Simulation summary

Calculations on Hf2TiFe3 (space group P4/mmm) with r²SCAN (remark: metallic, and in good metals electrons carry most of the heat) yield a bulk over shear modulus of 1.72, a longitudinal sound speed of 4.98 km/s, a transverse sound speed of 2.85 km/s, a mean sound speed of 3.17 km/s, a Debye temperature of 387 K and a minimum lattice thermal conductivity of 1.0 W/(m K).
Calculations on Li3SbO4 (space group P2/c) with r²SCAN yield a bulk over shear modulus of 1.52, a longitudinal sound speed of 6.34 km/s, a transverse sound speed of 3.75 km/s, a mean sound speed of 4.16 km/s, a Debye temperature of 586 K and a minimum lattice thermal conductivity of 1.7 W/(m K).
With r²SCAN, we obtain for SD-Li2PO2N a bulk over shear modulus of 1.49, a longitudinal sound speed of 8.25 km/s, a transverse sound speed of 4.91 km/s, a mean sound speed of 5.44 km/s, a Debye temperature of 764 K and a minimum lattice thermal conductivity of 2.2 W/(m K).
With r2SCAN+rVV10, we obtain for InTe (space group C2/m) a bulk over shear modulus of 1.60, a longitudinal sound speed of 2.68 km/s, a transverse sound speed of 1.56 km/s, a mean sound speed of 1.73 km/s, a Debye temperature of 162 K and a minimum lattice thermal conductivity of 0.32 W/(m K). As measured, InTe (I4/mcm) has a Debye temperature of 169 K (single crystal, calorimetric, T^3 term of the specific heat).
Calculations on ScRhInAl4 (space group P4/mmm) with r²SCAN (remark: metallic, and in good metals electrons carry most of the heat) yield a bulk over shear modulus of 1.67, a longitudinal sound speed of 6.17 km/s, a transverse sound speed of 3.56 km/s, a mean sound speed of 3.95 km/s, a Debye temperature of 451 K and a minimum lattice thermal conductivity of 1.1 W/(m K).
With r²SCAN, we obtain for Sc4GeAsTe2 (space group P2/m) (remark: metallic, and in good metals electrons carry most of the heat) a bulk over shear modulus of 1.52, a longitudinal sound speed of 5.22 km/s, a transverse sound speed of 3.09 km/s, a mean sound speed of 3.42 km/s, a Debye temperature of 358 K and a minimum lattice thermal conductivity of 0.78 W/(m K).
With r2SCAN+rVV10, we obtain for MnSb2Se4 (space group C2/m) a bulk over shear modulus of 2.25, a longitudinal sound speed of 2.87 km/s, a transverse sound speed of 1.52 km/s, a mean sound speed of 1.69 km/s, a Debye temperature of 170 K and a minimum lattice thermal conductivity of 0.37 W/(m K).
With r2SCAN+U, we obtain for Ba2FeUO6 (space group Fm-3m) a bulk over shear modulus of 2.00, a longitudinal sound speed of 5.70 km/s, a transverse sound speed of 3.12 km/s, a mean sound speed of 3.48 km/s, a Debye temperature of 423 K and a minimum lattice thermal conductivity of 1.1 W/(m K).
Calculations on La4O3N2 (space group C2/m) with r²SCAN yield a bulk over shear modulus of 2.45, a longitudinal sound speed of 4.86 km/s, a transverse sound speed of 2.50 km/s, a mean sound speed of 2.80 km/s, a Debye temperature of 310 K and a minimum lattice thermal conductivity of 0.76 W/(m K).
Calculations on CaCu2As2 (space group P4/nmm) with r²SCAN (remark: metallic, and in good metals electrons carry most of the heat) yield a bulk over shear modulus of 2.52, a longitudinal sound speed of 4.75 km/s, a transverse sound speed of 2.42 km/s, a mean sound speed of 2.71 km/s, a Debye temperature of 310 K and a minimum lattice thermal conductivity of 0.79 W/(m K).
Calculations on La4PtAl12 (space group Im-3m) with r²SCAN (remark: metallic, and in good metals electrons carry most of the heat) yield a bulk over shear modulus of 1.26, a longitudinal sound speed of 5.67 km/s, a transverse sound speed of 3.52 km/s, a mean sound speed of 3.88 km/s, a Debye temperature of 420 K and a minimum lattice thermal conductivity of 0.93 W/(m K).
With r2SCAN+rVV10, we obtain for ordered InSb0.5P0.5 (space group P-4m2) a bulk over shear modulus of 2.10, a longitudinal sound speed of 4.14 km/s, a transverse sound speed of 2.23 km/s, a mean sound speed of 2.49 km/s, a Debye temperature of 239 K and a minimum lattice thermal conductivity of 0.50 W/(m K).
With r²SCAN, we obtain for Y5Ru2Sn (space group I4/mcm) (remark: metallic, and in good metals electrons carry most of the heat) a bulk over shear modulus of 2.72, a longitudinal sound speed of 3.91 km/s, a transverse sound speed of 1.94 km/s, a mean sound speed of 2.18 km/s, a Debye temperature of 221 K and a minimum lattice thermal conductivity of 0.50 W/(m K).
With r²SCAN, we obtain for Ag2CuP4O12 (space group C2/c) a bulk over shear modulus of 2.04, a longitudinal sound speed of 4.36 km/s, a transverse sound speed of 2.38 km/s, a mean sound speed of 2.65 km/s, a Debye temperature of 337 K and a minimum lattice thermal conductivity of 0.93 W/(m K).
With r²SCAN, we obtain for ZrNb3Zn8 (space group P3m1) (remark: metallic, and in good metals electrons carry most of the heat) a bulk over shear modulus of 1.72, a longitudinal sound speed of 5.54 km/s, a transverse sound speed of 3.17 km/s, a mean sound speed of 3.52 km/s, a Debye temperature of 423 K and a minimum lattice thermal conductivity of 1.1 W/(m K).
With r2SCAN+U, we obtain for Sr2GdMoO6 (space group P2_1/c) a bulk over shear modulus of 2.15, a longitudinal sound speed of 6.11 km/s, a transverse sound speed of 3.27 km/s, a mean sound speed of 3.66 km/s, a Debye temperature of 450 K and a minimum lattice thermal conductivity of 1.2 W/(m K).
With r2SCAN+rVV10, we obtain for C2H4N2O4 (space group P-1) a bulk over shear modulus of 2.43, a longitudinal sound speed of 3.72 km/s, a transverse sound speed of 1.92 km/s, a mean sound speed of 2.15 km/s, a Debye temperature of 304 K and a minimum lattice thermal conductivity of 0.95 W/(m K).
Calculations on Sc2Ni2Rh4P (space group I4/mmm) with r²SCAN (remark: metallic, and in good metals electrons carry most of the heat) yield a bulk over shear modulus of 3.91, a longitudinal sound speed of 5.52 km/s, a transverse sound speed of 2.41 km/s, a mean sound speed of 2.72 km/s, a Debye temperature of 333 K and a minimum lattice thermal conductivity of 0.97 W/(m K).
Calculations on LaFeNiSi2 (space group I-4m2) with r²SCAN (remark: metallic, and in good metals electrons carry most of the heat) yield a bulk over shear modulus of 1.62, a longitudinal sound speed of 5.73 km/s, a transverse sound speed of 3.33 km/s, a mean sound speed of 3.70 km/s, a Debye temperature of 431 K and a minimum lattice thermal conductivity of 1.1 W/(m K).
With r2SCAN+rVV10, we obtain for PbS (space group P6_3mc) a bulk over shear modulus of 1.94, a longitudinal sound speed of 2.96 km/s, a transverse sound speed of 1.63 km/s, a mean sound speed of 1.82 km/s, a Debye temperature of 181 K and a minimum lattice thermal conductivity of 0.38 W/(m K). Experimentally, PbS (Fm-3m) has a transverse speed of sound of 1900 m/s (300 K, ultrasonic pulse-echo), a mean speed of sound of 2.128 km/s and a Debye temperature of 227 K (200 K, calorimetric). Experimentally, PbS (cubic, Fm-3m) has a longitudinal speed of sound of 4080 m/s (298 K).
With r²SCAN, we obtain for KBCF6 (space group P2_1/c) a bulk over shear modulus of 2.28, a longitudinal sound speed of 3.46 km/s, a transverse sound speed of 1.82 km/s, a mean sound speed of 2.04 km/s, a Debye temperature of 257 K and a minimum lattice thermal conductivity of 0.71 W/(m K).
Calculations on Sc3MgN (space group Cm) with r²SCAN (remark: metallic, and in good metals electrons carry most of the heat) yield a bulk over shear modulus of 1.91, a longitudinal sound speed of 6.45 km/s, a transverse sound speed of 3.58 km/s, a mean sound speed of 3.98 km/s, a Debye temperature of 444 K and a minimum lattice thermal conductivity of 1.1 W/(m K).
With r²SCAN, we obtain for Mg2PtGa8 (space group P4/mmm) (remark: metallic, and in good metals electrons carry most of the heat) a bulk over shear modulus of 5.65, a longitudinal sound speed of 3.55 km/s, a transverse sound speed of 1.34 km/s, a mean sound speed of 1.52 km/s, a Debye temperature of 174 K and a minimum lattice thermal conductivity of 0.51 W/(m K).
Calculations on La4YSe5 (space group I4/m) with r2SCAN+rVV10 (remark: metallic, and in good metals electrons carry most of the heat) yield a bulk over shear modulus of 2.25, a longitudinal sound speed of 4.42 km/s, a transverse sound speed of 2.34 km/s, a mean sound speed of 2.61 km/s, a Debye temperature of 258 K and a minimum lattice thermal conductivity of 0.56 W/(m K).
Calculations on NaH2As3O9 (space group P-1) with r²SCAN yield a bulk over shear modulus of 1.57, a longitudinal sound speed of 4.57 km/s, a transverse sound speed of 2.69 km/s, a mean sound speed of 2.98 km/s, a Debye temperature of 391 K and a minimum lattice thermal conductivity of 1.1 W/(m K).
Calculations on C10H8O2 (space group P21) with r2SCAN+rVV10 yield a bulk over shear modulus of 2.04, a longitudinal sound speed of 3.84 km/s, a transverse sound speed of 2.09 km/s, a mean sound speed of 2.33 km/s, a Debye temperature of 334 K and a minimum lattice thermal conductivity of 1.0 W/(m K).
With r²SCAN, we obtain for Na2CuSi4O10 (space group P-1) a bulk over shear modulus of 1.54, a longitudinal sound speed of 6.02 km/s, a transverse sound speed of 3.55 km/s, a mean sound speed of 3.93 km/s, a Debye temperature of 504 K and a minimum lattice thermal conductivity of 1.4 W/(m K).
With r2SCAN+rVV10, we obtain for C4H10N4Si (space group P2_1) a bulk over shear modulus of 2.86, a longitudinal sound speed of 3.26 km/s, a transverse sound speed of 1.59 km/s, a mean sound speed of 1.79 km/s, a Debye temperature of 248 K and a minimum lattice thermal conductivity of 0.78 W/(m K).
Calculations on Sc6C2PS3 (space group C2/m) with r²SCAN (remark: metallic, and in good metals electrons carry most of the heat) yield a bulk over shear modulus of 1.36, a longitudinal sound speed of 8.13 km/s, a transverse sound speed of 4.95 km/s, a mean sound speed of 5.47 km/s, a Debye temperature of 642 K and a minimum lattice thermal conductivity of 1.6 W/(m K).
Calculations on ZnSb2O6 (space group P42/mnm) with r²SCAN yield a bulk over shear modulus of 2.04, a longitudinal sound speed of 7.02 km/s, a transverse sound speed of 3.82 km/s, a mean sound speed of 4.26 km/s, a Debye temperature of 565 K and a minimum lattice thermal conductivity of 1.6 W/(m K). When it is measured, the Debye temperature is 539 K (tetragonal trirutile, ceramic, calorimetric, heat capacity).
Calculations on Ca3PdGa3Ge2 (space group P-62m) with r²SCAN (remark: metallic, and in good metals electrons carry most of the heat) yield a bulk over shear modulus of 1.43, a longitudinal sound speed of 4.94 km/s, a transverse sound speed of 2.97 km/s, a mean sound speed of 3.28 km/s, a Debye temperature of 359 K and a minimum lattice thermal conductivity of 0.81 W/(m K).
With r²SCAN, we obtain for Cu3SbSe4 (space group Pmn2_1) (remark: metallic, and in good metals electrons carry most of the heat) a bulk over shear modulus of 2.66, a longitudinal sound speed of 4.10 km/s, a transverse sound speed of 2.05 km/s, a mean sound speed of 2.30 km/s, a Debye temperature of 242 K and a minimum lattice thermal conductivity of 0.57 W/(m K). Experiment gives Cu3SbSe4 (I-42m) a longitudinal speed of sound of 3.976 km/s (polycrystal, 96.6% dense, 295 K, sound velocity measurement), a transverse speed of sound of 1.8 km/s (298 K, ultrasound), a mean speed of sound of 2.256 km/s (polycrystal, 96.6% dense, 295 K, from measured longitudinal and transverse sound velocities) and a Debye temperature of 238 K (polycrystal, 96.6% dense, from elastic constants, from sound velocities measured at room temperature).